CoPt in Pmma
functional: HSEsol
remark: doubtful: the run may have ended in a false, metastable or unconverged electronic or spin state; without LO-TO splitting
highest optical phonon frequency at Γ: 269 cm^-1

Ba2HfPtO6 (barium hafnium platinum oxide) in No. 225
functional: GGA-PBEsol
remark: without LO-TO splitting
highest optical phonon frequency at Γ: 798 cm^-1

Ti4CoPd intermetallic in No. 65
functional: r2SCAN meta-GGA
remark: without LO-TO splitting
highest optical phonon frequency at Γ: 324 cm^-1

In3Al2As5 in R3m, at 2 GPa
functional: HSE06 hybrid DFT
remark: without LO-TO splitting
highest optical phonon frequency at Γ: 380 cm^-1

Zr2Fe2Al intermetallic in No. 71
functional: HSE12
remark: without LO-TO splitting
highest optical phonon frequency at Γ: 330 cm^-1

AlIn3P2AsSb in No. 1, uniaxial [010] strain of +1%
functional: HSE06 hybrid DFT
remark: without LO-TO splitting
highest optical phonon frequency at Γ: 406 cm^-1

BaCaIr2Ge6 (barium calcium iridium germanide) in No. 38
functional: GGA-PBEsol
remark: without LO-TO splitting
highest optical phonon frequency at Γ: 254 cm^-1

smithsonite (ZnCO3) in R-3c, at 1.5 GPa
functional: GGA-PBEsol
remark: without LO-TO splitting
highest optical phonon frequency at Γ: 1409 cm^-1
experimental value: ZnCO3 (R-3c) at ambient pressure: highest zone-centre phonon = 1408 cm⁻¹ (powder, Raman)